DFT-LDA gives Pb4Sn3Se7 in #160 a density of 7.706 g/cm³, an average nearest-neighbor distance ⟨dNN⟩ of 2.979 Å, a cell length a of 4.228 Å and a unit-cell parameter c of 72.55 Å.
DFT (PBE) predicts that K6BiAs in #123 has a density of 2.833 g/cm³, an average nearest-neighbor distance ⟨dNN⟩ of 3.641 Å, a cell length a of 5.970 Å, a unit-cell parameter c of 8.525 Å and a mean first-shell distance at the K site of 3.887 Å.
Experiment gives Sc (Fm-3m) a = 4.541 Å (diffraction). Experiment gives Sc (hexagonal, P63/mmc) a density of 2.99 g/cm³ (298 K). DFT (PBE) gives Sc in #225 a density of 3.034 g/cm³, an average nearest-neighbor distance ⟨dNN⟩ of 3.265 Å, a cell length a of 4.617 Å and a mean distance d_avg of the 12 nearest atoms from the Sc site of 3.265 Å.
r2SCAN meta-GGA gives Rb2TeBrF6 in #225 a density of 3.423 g/cm³, an average nearest-neighbor distance ⟨dNN⟩ of 2.397 Å, a cell length a of 9.849 Å and a mean distance d_avg of the 12 nearest atoms from the Rb site of 3.512 Å.
DFT (PBE) predicts that NiHgAsBr in #156 has a density of 7.180 g/cm³, an average nearest-neighbor distance ⟨dNN⟩ of 2.400 Å, a cell length a of 3.733 Å, a unit-cell parameter c of 7.935 Å and a mean distance d_avg of the 4 nearest atoms from the Ni site of 2.321 Å.
DFT (PBEsol) gives FeCo2Au4 in #166 a density of 15.57 g/cm³, an average nearest-neighbor distance ⟨dNN⟩ of 2.671 Å, a cell length a of 2.771 Å, a unit-cell parameter c of 46.26 Å and a mean distance d_avg of the 12 nearest atoms from the Au site of 2.763 Å.
DFT (PBE) gives HgCdTe2 in #160 a density of 6.500 g/cm³, an average nearest-neighbor distance ⟨dNN⟩ of 2.864 Å, a cell length a of 4.685 Å, a unit-cell parameter c of 22.91 Å and a mean distance d_avg of the 4 nearest atoms from the Hg site of 2.874 Å.
DFT (PBE) gives Pb2HfTiO6 in P4mm (+1.5% biaxial strain in the (100) plane) a density of 8.625 g/cm³, an average nearest-neighbor distance ⟨dNN⟩ of 2.058 Å, a smallest first-neighbour distance of oxygen of 1.752 Å, a d_max from O to its first coordination shell of 2.096 Å and an ε⊥ (normal to the (100) plane) of -0.874 %.
DFT (PBE) gives Mg2SSe in #115 a density of 2.661 g/cm³, an average nearest-neighbor distance ⟨dNN⟩ of 2.507 Å, a cell length a of 4.132 Å, a unit-cell parameter c of 5.834 Å and a mean distance d_avg of the 4 nearest atoms from the Mg site of 2.530 Å.
DFT (PBE) predicts that Li3PS2Se2 in #4 has a density of 2.603 g/cm³, an average nearest-neighbor distance ⟨dNN⟩ of 2.265 Å, a cell length a of 6.388 Å, a unit-cell parameter b of 8.481 Å, a unit-cell parameter c of 6.450 Å and a conventional-cell β of 90.73 degrees.
DFT (PBEsol) predicts that Hf2Zr4CS5 in P3m1 has a density of 7.551 g/cm³, an average nearest-neighbor distance ⟨dNN⟩ of 2.493 Å, a cell length a of 3.506 Å, a unit-cell parameter c of 18.47 Å and a mean distance d_avg of the 6 nearest atoms from the S site of 2.592 Å.
DFT (PBEsol) gives CrBO3 in R-3c (spins alternating (0001) planes) a density of 4.316 g/cm³ and an average nearest-neighbor distance ⟨dNN⟩ of 1.503 Å.